Simulation summary

Within PBE, YFe4Si2 in Pmn21 is found to have a largest local spin magnetic moment μ_spin of 1.780 μ_B.
hexagonal CsCa4AsO3 in P-6m2, No. 187 was studied in MACE-MPA-0 (machine-learned potential), where its E_form equals -1.95 eV atom⁻¹.
Within bond-order (force field), WZ gallium(III) arsenide (uniaxial strain ε = -0.75% along [11-20]) is found to have a mean atomic volume of 22.6 Å^3/atom. As measured, unstrained GaAs (F-43m) has a volume of 22.59 Å³/atom (diffraction).
cubic Ba2TiPbO6 in Fm-3m, No. 225 was studied in PBEsol, where its Hill-averaged shear modulus GH equals 86.36 GPa, its isotropic Young's modulus in the Voigt–Reuss–Hill (VRH) scheme equals 216.6 GPa, its C11 equals 265.4 GPa, its C12 equals 87.47 GPa and its C44 equals 84.65 GPa.
hexagonal tungsten mononitride (WN) in P6_3mc, No. 186 (biaxially strained by +4.5% in the (0001) plane, cell otherwise fixed) was studied in PBEsol, where its density of states within about 0.2 eV of the Fermi energy equals 0.777 states/eV per atom, its average Fermi velocity equals 3.452 10⁵ m/s, its E_strained − E_unstrained equals 80.15 meV per atom and its half-trace of the in-plane stress tensor (compression negative) equals 23.11 GPa.
trigonal Sn3C3Si2 in P3m1, No. 156 was studied in SevenNet-l3i5 (machine-learned potential), where its mean atomic volume equals 16.8 Å^3/atom.
Within PBE, monoclinic Ti3MoSi4 in Pm, No. 6 is found to have an E_form of -0.64 eV atom⁻¹.
Within SevenNet-l3i5 (machine-learned potential), Sr2PbTiO6 in P4mm is found to have a mean atomic volume of 15.1 Å^3/atom.
AlBN2 in P3m1 (-1.6% biaxial strain in the (0001) plane) was studied in PBEsol (remark: without LO-TO splitting), where its ω_max(Γ) equals 1024 cm⁻¹.
Within PET-OMat-S (machine-learned potential), monoclinic Be2LiZnAl2 in Pm, No. 6 is found to have a mean atomic volume of 14.3 Å^3/atom.
orthorhombic BaCaTi2O6 in Imm2, No. 44 (biaxially strained by +2% in the (001) plane) was studied in PBEsol, where its first-shell O bond distance (max.) equals 2.011 angstrom and its strain along the (001) plane normal equals -1.292 %.
Within PBE+U, CrNbO4 in I41md is found to have a largest local spin magnetic moment μ_spin of 2.930 μ_B.
orthorhombic RuNiGe2 in Pmc2_1, No. 26 (biaxially strained by -1.2% in the (001) plane) was studied in PET-OMat-S (machine-learned potential), where its E_strained − E_unstrained equals 2.677 meV per atom and its half-trace of the in-plane stress tensor (compression negative) equals -2.509 GPa.
Within bond-order (force field), zinc telluride (ZnTe) (biaxially strained by +1.6% in the (001) plane) is found to have a mean atomic volume of 27.7 Å^3/atom. When unstrained ZnTe (F-43m) is measured, the volume is 28.22 Å³/atom (diffraction).
trigonal WSSe in P-3m1, No. 164 (biaxially strained by -2.4% in the (0001) plane) was studied in GFN1-xTB (tight binding), where its E_strained − E_unstrained equals 14.92 meV per atom and its half-trace of the in-plane stress tensor (compression negative) equals -5.780 GPa.
Within HSE06@PBE, tetragonal HfSn3O8 in P-4m2, No. 115 is found to have a theoretical smallest direct gap of 2.987 eV.
tetragonal Ga4SbAs2P in P-42m, No. 111 was studied in PET-OMAD-S+D3(BJ) (machine-learned potential), where its Hill-averaged shear modulus GH equals 37.46 GPa, its isotropic Young's modulus in the Voigt–Reuss–Hill (VRH) scheme equals 94.93 GPa, its C11 equals 101.2 GPa, its C12 equals 50.52 GPa, its C13 equals 51.75 GPa and its C33 equals 101.4 GPa.
tetragonal SrAl2ZrO6 in P4/mmm, No. 123 was studied in rigid-ion Morse (force field), where its C44 equals 124.0 GPa.
rhombohedral Li4AgInSn2 in R-3m, No. 166 was studied in PBEsol, where its theoretical electronic band gap equals 0.00 eV.
Within HSE06@PBE, In2GaAl3Sb6 in Cm is found to have a theoretical smallest direct gap of 0.772 eV.
Within PET-OMat-S (machine-learned potential), monoclinic MoCrAs4 in P2, No. 3 is found to have a bulk modulus K of 115 GPa.
Within PBEsol, monoclinic TaVF in Cm, No. 8 (biaxially strained by +1% in the (001) plane) is found to have a density of states within about 0.2 eV of the Fermi energy of 0.605 states/eV per atom, an average Fermi velocity of 3.387 10⁵ m/s, an E_strained − E_unstrained of 2.220 meV per atom and a half-trace of the in-plane stress tensor (compression negative) of 2.312 GPa.
monoclinic K2Hg3Pb2S8 in C2, No. 5 was studied in r2SCAN+D3(BJ), where its me* equals 0.51 m0.
orthorhombic Pb3ZrTi2O9 in Pmm2, No. 25 (biaxially strained by +3% in the (010) plane) was studied in GLLB-SC, where its theoretical smallest direct gap equals 3.870 eV.